{"formula": "monoclinic LaC2", "sg": "C2/m", "case": "at the lattice parameters of YC2", "xc": "r2SCAN+SOC", "N(E) within ~0.2 eV of EF [states/eV per atom]": 0.151}
{"formula": "orthorhombic Sc2NbSb", "sg": "Ama2", "xc": "DFT (r2SCAN)", "formation energy [eV atom⁻¹]": -0.40}
{"formula": "rhombohedral Sc2Rh4ZnAl", "sg": "R-3m", "case": "at the lattice parameters of Sc2Rh4ZnSn", "xc": "hybrid DFT (HSE06)", "N(E) within ~0.2 eV of EF [states/eV per atom]": 0.258}
{"formula": "hexagonal LaPdAl", "sg": "P-6m2", "xc": "PBEsol+DMFT", "max. long-lived d moment (PM state) [μ_B]": 0.008, "maximum equal-time d-shell moment [μ_B]": 0.712, "quasi-particle mass in units of the bare band mass": 1.004}
{"formula": "cubic PtTe2", "sg": "Pa-3", "xc": "SCAN", "remark": "doubtful: it includes the strain energy of another functional's geometry", "formation energy [eV atom⁻¹]": -0.36, "measured": "PtTe2 (P-3m1): formation enthalpy = -81 kJ/mol (powder, 298.15 K, calorimetry)"}
{"formula": "monoclinic MgZnO2", "sg": "Cm", "case": "-1.6% (001) biaxial strain", "xc": "r2SCAN+rVV10", "calculated bandgap [eV]": 2.32, "measured": "Mg0.5Zn0.5O (alloy): band gap = 4.5 eV (film, metastable solid solution)"}
{"formula": "monoclinic C7H5IO2", "sg": "P21", "case": "at a pressure of 1.5 GPa", "xc": "r2SCAN+rVV10+SOC", "calculated bandgap [eV]": 2.15}
{"formula": "cubic CuFe2Si", "sg": "Fm-3m", "xc": "DFT (PBEsol)", "cell volume per atom [Å^3/atom]": 10.7}
{"formula": "orthorhombic Cd5SnSe4Te2", "sg": "Pmm2", "xc": "PET-MAD-S 1.6 (machine-learned potential)", "cell volume per atom [Å^3/atom]": 25.8}
{"formula": "rhombohedral Ni4CoCu3O8", "sg": "R-3m", "case": "at the lattice parameters of Pd4CoCu3O8", "xc": "BEEF-vdW", "N(E) within ~0.4 eV of EF [states/eV per atom]": 1.024, "spin polarization near the Fermi level [%]": -16.56, "largest local magnetic moment (spin contribution) [μ_B]": 0.430}
{"formula": "Cs2Zn2AsP", "sg": "P-6m2", "xc": "SevenNet-0 (machine-learned potential)", "formation energy [eV atom⁻¹]": -0.43}
{"formula": "tetragonal CoPt2Ni5", "sg": "I4/mmm", "case": "uniaxial strain ε = -1.5% along [001]", "xc": "DFT (LDA)", "net magnetization [μB per atom]": 0.66}
{"formula": "rhombohedral La2CdPtO6", "sg": "R-3", "case": "uniaxial strain ε = +2.4% along [1-100]", "xc": "G0W0+BSE", "remark": "doubtful", "binding energy E_bind of the lowest momentum-direct exciton [eV]": 0.836}
{"formula": "rhombohedral CIN", "sg": "R3m", "xc": "AFQMC", "E_coh [eV atom⁻¹]": 4.050}
{"formula": "tetragonal HfMgTi2As2", "sg": "I4mm", "xc": "DFT (r2SCAN)", "cell volume per atom [Å^3/atom]": 17.6}
{"formula": "W3MoS8", "sg": "Imm2", "case": "-3% biaxial strain in the (010) plane, other dimensions held", "xc": "DFT (LDA)", "calculated bandgap [eV]": 0.94, "measured": "Mo0.25W0.75S2 (alloy, P63/mmc): band gap = 2.27 eV (1 layer, 300 K, scanning tunnelling spectroscopy)"}
{"formula": "V2Ni3", "sg": "Cmcm", "xc": "DFT (PBEsol)", "formation energy [eV atom⁻¹]": -0.19}
{"formula": "cubic Pb3WO6", "sg": "Fm-3m", "xc": "LAK", "calculated bandgap [eV]": 0.67}
{"formula": "tetragonal CaRuCuSi2", "sg": "I-4m2", "case": "-1.5% (001) biaxial strain", "xc": "DFT (r2SCAN)", "remark": "doubtful", "strain energy Es [meV per atom]": 4.115}
{"formula": "orthorhombic Ag4Co", "sg": "Ibam", "xc": "PET-OMat-S (machine-learned potential)", "VRH shear modulus G [GPa]": 17.68, "Young's modulus E in the Hill approximation [GPa]": 49.81, "ν (Hill average)": 0.409, "vL (polycrystal) [km/s]": 3.447, "shear sound speed (polycrystalline) [km/s]": 1.354, "Debye temperature from elastic constants [K]": 178.1}
{"formula": "monoclinic Cr7S8", "sg": "C2/m", "xc": "DFT (r2SCAN)", "remark": "not the ground state", "net magnetization [μB per atom]": 1.40}
{"formula": "Au3Cu", "sg": "Pmmn", "case": "+0.8% biaxial strain in the (001) plane", "xc": "EAM (force field)", "strain energy Es [meV per atom]": 0.777, "average in-plane stress (tensile positive) [GPa]": 1.044}
{"formula": "tetragonal Ti8Ru3Pd", "sg": "P4/mmm", "xc": "PET-OMat-S (machine-learned potential)", "elastic stiffness constant C44 [GPa]": 69.79, "ν (Hill average)": 0.300, "vL (polycrystal) [km/s]": 5.876, "shear sound speed (polycrystalline) [km/s]": 3.138, "Debye temperature from elastic constants [K]": 418.5}
{"formula": "orthorhombic InAl3P3Sb", "sg": "Pmm2", "xc": "DFT (LDA)", "remark": "doubtful", "reciprocal of the direction-averaged inverse hole effective mass [m0]": 0.255}
{"formula": "monoclinic CaSiP2O8", "sg": "C2/c", "xc": "DFT (PBEsol)", "mean Si-site bond distance (CN = 6) [Å]": 1.776}
{"formula": "hexagonal Bi", "sg": "P63/mmc", "xc": "PBEsol+D3", "remark": "doubtful: it includes the strain energy of another functional's geometry", "ΔE relative to Pnma [meV per atom]": 57.77}
{"formula": "Ta2Ti3", "sg": "C2/m", "xc": "MACE-MPA-0 (machine-learned potential)", "remark": "doubtful: it relaxed to a cell whose proportions differ from the given one's by over 8%", "bulk modulus [GPa]": 131}
{"formula": "tetragonal Li3MgIn4", "sg": "P-4m2", "xc": "PET-OMAD-S (machine-learned potential)", "cell volume per atom [Å^3/atom]": 20.9}
{"formula": "Sc4CoAg3", "sg": "P4/mmm", "case": "+3.6% uniaxial strain along [001]", "xc": "PBEsol+DMFT", "max. long-lived d moment (PM state) [μ_B]": 0.325, "maximum equal-time d-shell moment [μ_B]": 1.461, "quasi-particle mass in units of the bare band mass": 1.152}
{"formula": "rhombohedral Cs4CdAs2", "sg": "R-3m", "xc": "BLYP+D3(BJ)", "bulk modulus [GPa]": 15}
{"formula": "monoclinic MnPt2Ni4", "sg": "C2/m", "xc": "hybrid DFT (HSE06)", "net magnetization [μB per atom]": 1.19}
{"formula": "monoclinic KP3O8", "sg": "C2/m", "xc": "SCAN+rVV10", "median photon energy of the optical transitions [eV]": 14.16}